GaB5N5P (Cm)
functional: PET-MAD-S 1.6+D3(BJ) (machine-learned potential)
volume: 12.0 Å³/atom

Bi₂PbSi (R3m, no. 160)
functional: rVV10
volume: 35.1 Å³/atom

ordered CoGe₀.₂₅Si₀.₇₅ (P2₁, no. 4)
functional: PET-OMat-S (machine-learned potential)
volume: 11.3 Å³/atom

cristobalite-type germanium dioxide (P4₁2₁2, no. 92)
functional: DFT-PBE
volume: 15.7 Å³/atom
measured: GeO2 (P42/mnm): volume = 9.22 Å³/atom (diffraction)

BaCuHfO4 (I4mm)
functional: DFT-PBEsol
volume: 13.1 Å³/atom

Ir₅Mo₇Pt₃W (Pm, no. 6), [001] axis strained uniaxially by +2%
functional: MACE-MPA-0 (machine-learned potential)
volume: 15.1 Å³/atom

Mg4SnGeSi2N8 (P1), +2.25% uniaxial strain along [100]
functional: DFT-PBE
volume: 12.1 Å³/atom

bcc gold
functional: r²SCAN+rVV10
volume: 17.5 Å³/atom
measured: Au (Fm-3m): volume = 16.88 Å³/atom (293 K, diffraction)

Te (Pm-3m), -1% uniaxial strain along [110]
functional: DFT-PBEsol
volume: 31.3 Å³/atom
measured: unstrained Te (P3121): volume = 33.99 Å³/atom (diffraction)

MgO₂Pb (P4mm, no. 99)
functional: rev-vdW-DF2
volume: 16.4 Å³/atom

C₂HfSi (P3m1, no. 156)
functional: MACE-MPA-0 (machine-learned potential)
volume: 13.3 Å³/atom

Nb₂O₅ (niobium pentoxide) (I4/mmm, no. 139)
functional: DFT (LDA)
volume: 18.5 Å³/atom
measured: Nb2O5 (C2/c): volume = 11.91 Å³/atom (diffraction)